Calculations on beta-CrPO4 in Cmcm with PBEsol+U (remark: without LO-TO splitting) yield a highest optical phonon frequency at Γ of 1176 cm⁻¹. Calculations on ZnTa2O6 in R3 with HSEsol (remark: without LO-TO splitting) yield a highest optical phonon frequency at Γ of 967 cm⁻¹. With r2SCANh, we obtain for chalcopyrite InAlAs2 (remark: without LO-TO splitting) a highest optical phonon frequency at Γ of 360 cm⁻¹. With HSEsol, we obtain for MgHgS2 in R-3m (remark: without LO-TO splitting) a highest optical phonon frequency at Γ of 403 cm⁻¹. Calculations on Hf3Zr4TiO16 in I-4m2 with DFT-r2SCAN (remark: without LO-TO splitting) yield a highest optical phonon frequency at Γ of 760 cm⁻¹. With r2SCAN+U, we obtain for Fe2VO5 in C2/c (remark: without LO-TO splitting) a highest optical phonon frequency at Γ of 730 cm⁻¹. Calculations on BAsO3 in Cc with DFT-r2SCAN (remark: without LO-TO splitting) yield a highest optical phonon frequency at Γ of 1420 cm⁻¹. Calculations on SrGaAsTe in Cmc2_1 with DFT-r2SCAN (remark: without LO-TO splitting) yield a highest optical phonon frequency at Γ of 229 cm⁻¹. With r2SCANh, we obtain for YWN3 in Pna21 (remark: without LO-TO splitting) a highest optical phonon frequency at Γ of 990 cm⁻¹. Calculations on SiC2 in P4_32_12 with r2SCANh (remark: without LO-TO splitting) yield a highest optical phonon frequency at Γ of 962 cm⁻¹. With r2SCAN0, we obtain for La2W3O12 in P-42_1m (remark: without LO-TO splitting) a highest optical phonon frequency at Γ of 1037 cm⁻¹. Measurements on La2W3O12 (alpha, modulated scheelite-type, C2/c) find a highest zone-centre phonon of 950 cm⁻¹ (powder, 300 K, Raman scattering). Calculations on GaVO4 in C2/m with r2SCAN+U (remark: without LO-TO splitting) yield a highest optical phonon frequency at Γ of 962 cm⁻¹.